Computed values

DFT-r2SCAN run on Mo3S3Br (space group R-3) finished: cell length a = 9.611 Å, c = 10.45 Å [lab value: a = 9.545, c = 10.357 Å (diffraction)]
DFT-HSE06 run on orthorhombic MgGeN2 (space group Pna21), Co substituting for Ge, 25% Co finished: cell length a = 5.521 Å, unit cell dimension b = 6.591 Å, c = 5.166 Å, ⟨d⟩ from the doped site to its 4 NNs = 1.881 Å, atomic volume change ΔΩ/Ω_0 = 0.447 %
DFT-r2SCAN run on Cu₃GaHf₂ (space group No. 69) finished: cell length a = 6.046 Å, unit cell dimension b = 8.422 Å, c = 14.60 Å
DFT-r2SCAN run on As₇Ni₁₂Yb₂ (space group No. 174), substitutional Co on the Ni site (Co_Ni) (9-fold site), 8.33% Co substitution finished: cell length a = 9.313 Å, c = 3.758 Å, ⟨d⟩ from the doped site to its 9 NNs = 2.530 Å, atomic volume change ΔΩ/Ω_0 = -0.345 %
r2SCAN+rVV10 run on Bi₄GeTe₇ (space group No. 164), substitutional P on the Bi site (P_Bi) (site 2 of 2), 1 out of 12 finished: cell length a = 4.334 Å, c = 24.29 Å, ⟨d⟩ from the doped site to its 6 NNs = 2.988 Å, atomic volume change ΔΩ/Ω_0 = -1.147 %
DFT-r2SCAN run on Ge3Si5 (space group P-4m2), Sn substituting for Si (next to 2 Ge and 2 Si), 1 in 20 finished: cell length a = 3.931 Å, c = 11.09 Å, ⟨d⟩ from the doped site to its 4 NNs = 2.555 Å, atomic volume change ΔΩ/Ω_0 = 1.865 %
DFT-r2SCAN run on Ag₃Al₄Ba₂In (space group No. 115) finished: cell length a = 4.628 Å, c = 11.32 Å
DFT-r2SCAN run on Al₆CuRu (space group No. 10) finished: cell length a = 5.460 Å, unit cell dimension b = 2.865 Å, c = 8.049 Å
DFT-r2SCAN run on strontium tungstate (SrWO₄) (space group No. 15) finished: cell length a = 7.682 Å, unit cell dimension b = 11.93 Å, c = 5.432 Å
r2SCAN+rVV10 run on MoS₂Se₂Ti (space group No. 6) finished: cell length a = 5.738 Å, unit cell dimension b = 3.316 Å, c = 12.65 Å
DFT-r2SCAN run on MgYAu2 (space group Fm-3m), Ni substituting for Au, 1 in 16 finished: cell length a = 6.873 Å, ⟨d⟩ from the doped site to its 8 NNs = 2.923 Å, atomic volume change ΔΩ/Ω_0 = -0.977 %
DFT-r2SCAN run on AlB2-type MgB2 (space group P6/mmm), Cu substituting for Mg, 12.5% Cu finished: cell length a = 3.056 Å, c = 3.482 Å, ⟨d⟩ from the doped site to its 12 NNs = 2.468 Å, atomic volume change ΔΩ/Ω_0 = -1.606 %
DFT-r2SCAN run on Cu₄PdSb₃Sr₂ (space group No. 21), substitutional Ga on the Sb site (Ga_Sb) (4-fold site), 1 out of 9 finished: cell length a = 6.261 Å, unit cell dimension b = 6.273 Å, c = 10.57 Å, ⟨d⟩ from the doped site to its 4 NNs = 2.479 Å, atomic volume change ΔΩ/Ω_0 = -1.152 %
DFT-r2SCAN run on Pt₂Te₃ (space group No. 167), substitutional Pb on the Pt site (Pb_Pt), 1 out of 12 finished: cell length a = 6.983 Å, c = 18.45 Å, ⟨d⟩ from the doped site to its 6 NNs = 3.096 Å, atomic volume change ΔΩ/Ω_0 = 3.542 %
DFT-r2SCAN run on CaCuO₂ (space group No. 65) finished: cell length a = 5.420 Å, unit cell dimension b = 5.422 Å, c = 3.165 Å, D_calc = 4.842 g cm⁻³, mean NN distance = 2.059 Å, average distance from Ca to its 8 nearest neighbors = 2.486 Å
DFT-r2SCAN run on Mg₅O₆Zn (space group No. 123), substitutional Cd on the Zn site (Cd_Zn), 1 out of 4 finished: cell length a = 2.999 Å, c = 12.74 Å, ⟨d⟩ from the doped site to its 6 NNs = 2.226 Å, atomic volume change ΔΩ/Ω_0 = 1.866 %